With HISS+SOC, we obtain for hexagonal Ti₂Se (P6₃/mmc) a calculated VBM–CBM gap of 0.0 eV.
Calculations on orthorhombic Ba₂MgP₂ (Cmc2₁) with vdW-DF3-opt2 yield an atomic volume of 30 Å3/atom.
With r2SCAN+rVV10+SOC, we obtain for rhombohedral RbLaIn₂Cl₆ (R3) (+0.8% (101̄0) biaxial strain) an E(ε) − E(0) of 0.076 meV per atom and a half-trace of the in-plane stress tensor (compression negative) of 0.057 GPa.
With r2SCAN meta-GGA, we obtain for tetragonal Cd₂STe (P4̄m2) (+1.2% strain applied along the [100] axis) a cell length c of 6.120 Å, a crystallographic density Dx of 5.292 g/cm3, an average distance from each atom to its closest neighbor of 2.647 Å, a shortest Te–neighbor distance in the first coordination shell of 2.804 Å, a d_max from Te to its first coordination shell of 2.806 Å and an average Poisson strain of -0.438 %.
Calculations on LiBiS2 (R-3m) (+1.5% biaxial strain in the (0001) plane, other dimensions held) with SevenNet-0 (machine-learned potential) yield an E(ε) − E(0) of 3.339 meV per atom and a half-trace of the in-plane stress tensor (compression negative) of 1.601 GPa.
Calculations on TaRuNiCu (Pmmm) with HSE06 hybrid DFT yield an atomic volume of 13 Å3/atom.
Calculations on hexagonal La₂AuZnSi₂ (P6̄m2) with r2SCAN meta-GGA yield an elastic constant C33 of 113.3 GPa, an elastic constant C44 of 48.78 GPa, a Poisson's ratio (Voigt–Reuss–Hill average) of 0.270, a polycrystalline P-wave velocity of 4.584 km/s, a S-wave velocity of the polycrystalline material of 2.573 km/s and a θD^el of 299.1 K.
Calculations on Heusler TiRu₂Sn with r2SCAN meta-GGA (remark: without LO-TO splitting) yield a highest optical phonon frequency at Γ of 231 cm⁻¹.
With r2SCAN+D3(BJ), we obtain for orthorhombic Sb₄Se₃ (Pnma) a d_max from Sb to its first coordination shell of 2.881 Å.
With MS2, we obtain for orthorhombic Ge₂Sn (Imm2) a N(E) within ~0.2 eV of EF of 0.022 states/eV per atom.
With TASK, we obtain for tetragonal BaRhCoSb₂ (I4̄m2) a N(E) within ~0.2 eV of EF of 0.461 states/eV per atom, a degree of spin polarisation around EF of 6.63 % and a maximum local spin moment of 1.751 μ_B.
With PBEsol+DMFT, we obtain for cubic TiTaCr₄ (F4̄3m) a maximum long-time d-shell magnetic moment in the paramagnetic phase of 0.124 μ_B, a maximum short-time (τ = 0) d-shell moment of 1.974 μ_B and a mass enhancement m*/m of 1.217.
Calculations on hexagonal Sc₃AgAl₃Ge₂ (P6̄2m) with AM05 yield a N(E) within ~0.2 eV of EF of 0.547 states/eV per atom.
Calculations on monoclinic Cu₂Se (C2/m) (constrained to the Cu₂Te lattice) with rev-vdW-DF2 yield a N(E) within ~0.2 eV of EF of 0.162 states/eV per atom.
Calculations on rhombohedral CdAl₄Sb₄S (R3m) with PET-OMat-S (machine-learned potential) yield a GH of 25.43 GPa, a Hill-averaged Young's modulus of 64.87 GPa, an elastic constant C11 of 86.22 GPa, an elastic constant C12 of 30.31 GPa, an elastic constant C13 of 26.39 GPa and an elastic constant C33 of 95.01 GPa.
Calculations on monoclinic MgZn₃S₂SeTe (Pm) with DFT (PBEsol) yield a bulk modulus B of 60 GPa.
Calculations on SnGe3 (Pmn21) with DFT (PBEsol) yield an atomic volume of 26 Å3/atom.
Calculations on tetragonal BaCa₄Cd (P4/mmm) (+3% (001) biaxial strain) with MS-B86bl yield an atomic volume of 44 Å3/atom.
With B3LYP, we obtain for monoclinic Mg₂BN₂Br (C2/c) a calculated VBM–CBM gap of 5.0 eV.
With DFT-LDA, we obtain for trigonal Mg₂Cd₄S₃Se₃ (P3m1) (P = 4.5 GPa) a calculated lowest direct bandgap of 0.971 eV.
Calculations on rhombohedral Ti₃NbC₂ (R3̄m) with MACE-MPA-0 (machine-learned potential) (remark: without LO-TO splitting) yield a highest optical phonon frequency at Γ of 626 cm⁻¹.
Calculations on 1T-SnS₂ (-1.5% (0001) biaxial strain) with DFT-LDA yield a calculated VBM–CBM gap of 1.2 eV. When unstrained SnS2 (2H polytype, hexagonal layered, P-3m1) is measured, the band gap is 2.25 eV (single crystal, 300 K, FTIR optical absorption).
With HSE06 hybrid DFT, we obtain for monoclinic Hf₃ZrN₄Se₂ (Cm) a calculated VBM–CBM gap of 1.4 eV.
Calculations on orthorhombic Mn₄FeNi₃ (Fmm2) with r2SCAN meta-GGA (remark: doubtful: the cell isn't fully relaxed) yield a N(E) within ~0.4 eV of EF of 0.824 states/eV per atom, a degree of spin polarisation around EF of -20.06 %, a maximum local spin moment of 3.599 μ_B and an enthalpy of mixing ΔH_mix from the Pmmn end members MnFe and MnNi of -375.9 meV per atom.